Calculated properties

r2SCAN run on TlCa2IrO6 [C2/m] finished: atomic volume = 12.6 A^3/atom
r2SCAN run on Zr5Ni4Al [P4/m] finished: atomic volume = 17.0 A^3/atom
r2SCAN run on RhCa2O3 [Immm, orthorhombic] finished: atomic volume = 12.9 A^3/atom
PBEsol run on ZnScY [P4/nmm, tetragonal] finished: atomic volume = 22.5 A^3/atom
PBEsol run on Al6Co [Cmcm, orthorhombic] finished: atomic volume = 14.8 A^3/atom
r2SCAN run on Ga4RhNi3 [P4/mmm, tetragonal] finished: atomic volume = 12.3 A^3/atom
r2SCAN run on NiHf5Sb3 [P6_3/mcm, hexagonal] finished: atomic volume = 20.0 A^3/atom
r2SCAN run on Ga2Ag4Ca [P4_2/mnm, tetragonal] finished: atomic volume = 19.4 A^3/atom
r2SCAN+U run on Fe4(PO4)3 [Cc] finished: atomic volume = 11.9 A^3/atom
r2SCAN run on HgAgF6 [P-1, triclinic] finished: atomic volume = 14.9 A^3/atom
PBE0 run on BeMgTe2 [I-42d, tetragonal] finished: atomic volume = 27.5 A^3/atom
r2SCAN+rVV10 run on TiTeS [P3m1, trigonal] finished: atomic volume = 23.4 A^3/atom
r2SCAN run on Mg4AgZn [I422] finished: atomic volume = 19.9 A^3/atom
r2SCAN+rVV10 run on NaSbP2S6 [P21] finished: atomic volume = 22.7 A^3/atom
r2SCAN+rVV10 run on Au2GeF8 [P-1] finished: atomic volume = 13.4 A^3/atom
HSE06 run on LaB3O6 [C2/c] finished: atomic volume = 10.6 A^3/atom [experiment: volume = 10.53 Å³/atom (diffraction)]
r2SCAN+rVV10 run on Y4P3S [I4/mmm, tetragonal] finished: atomic volume = 22.2 A^3/atom
r2SCAN run on Pt5Ge2 [C2/c, monoclinic] finished: atomic volume = 16.2 A^3/atom
r2SCAN+rVV10 run on dinickel nitride [P4/mmm, tetragonal] finished: atomic volume = 9.2 A^3/atom
r2SCAN run on LuBiO3 [R3c] finished: atomic volume = 15.2 A^3/atom
r2SCAN run on Ca2IrPdP2 [Pmc21] finished: atomic volume = 19.6 A^3/atom
r2SCAN run on OsNiLa [Imma, orthorhombic] finished: atomic volume = 17.9 A^3/atom
r2SCAN+rVV10 run on Zn4HgS5 [R3m, rhombohedral] finished: atomic volume = 20.5 A^3/atom
r2SCAN run on MgZnSi2As4 [I-4] finished: atomic volume = 22.4 A^3/atom
r2SCAN run on MgAg3Sn [P21/m] finished: atomic volume = 18.8 A^3/atom
rev-vdW-DF2 run on GaIrBa2 [R3m, rhombohedral] finished: atomic volume = 35.7 A^3/atom
r2SCAN+U run on SrCo2As2O8 [P-1, triclinic] finished: atomic volume = 12.8 A^3/atom [experiment: volume = 12.70 Å³/atom (diffraction)]
r2SCAN run on Ti3Y4O12 [P1, triclinic] finished: atomic volume = 12.4 A^3/atom
r2SCAN run on Ni2P [P-62m] finished: atomic volume = 10.9 A^3/atom [experiment: volume = 11.17 Å³/atom (diffraction)]
r2SCAN run on Al2CoMn2B2 [Cmmm, orthorhombic] finished: atomic volume = 10.1 A^3/atom
r2SCAN+rVV10 run on lead bromochloride [Pnma, orthorhombic] finished: atomic volume = 27.1 A^3/atom
r2SCANh run on Ba2Nb2TeO10 [Pbca] finished: atomic volume = 15.0 A^3/atom [experiment: volume = 14.90 Å³/atom (diffraction)]